Within PET-OMat-S (machine-learned potential), Sr₂Sc₂O₅ in C2/m, No. 12 is found to have an average volume per atom of 14.4 Å³/atom. LiVOsGe in F-43m was studied in SCAN, where its average volume per atom equals 12.8 Å³/atom. Au₄SnSb in P4mm, No. 99 was studied in HSE06, where its average volume per atom equals 20.8 Å³/atom. Experimentally, CuAsS (Pnma) has a volume of 19.37 Å³/atom (diffraction). Within BEEF-vdW, CuAsS in Pmn2₁, No. 31 is found to have an average volume per atom of 18.2 Å³/atom. Within HSE06, IrRh₂ in I4/mmm, No. 139 is found to have an average volume per atom of 13.7 Å³/atom. stannite Ag₂ZnSnTe₄ was studied in PBEsol, where its average volume per atom equals 31.2 Å³/atom. CsKBiF₆ in P3m1, No. 156 was studied in LDA (remark: doubtful: it relaxed to a cell whose proportions differ from the given one's by over 8%), where its average volume per atom equals 16.5 Å³/atom. Within SevenNet-0+D3(BJ) (machine-learned potential), Ag₄Au₂TaNbS₈ in P-4m2, No. 115 is found to have an average volume per atom of 25.9 Å³/atom. BaMgAl₃ in I-4m2, No. 119 was studied in r2SCAN+rVV10, where its average volume per atom equals 24.9 Å³/atom. HfTiSe₂Te₂ in P3m1, No. 156 was studied in rVV10, where its average volume per atom equals 27.0 Å³/atom. Within r2SCAN+rVV10+SOC, ScNb₂B₄ in Immm, No. 71 is found to have an average volume per atom of 10.7 Å³/atom. Within PET-MAD-S 1.6 (machine-learned potential), BaZnAl₃ in I-4m2, No. 119 is found to have an average volume per atom of 23.1 Å³/atom.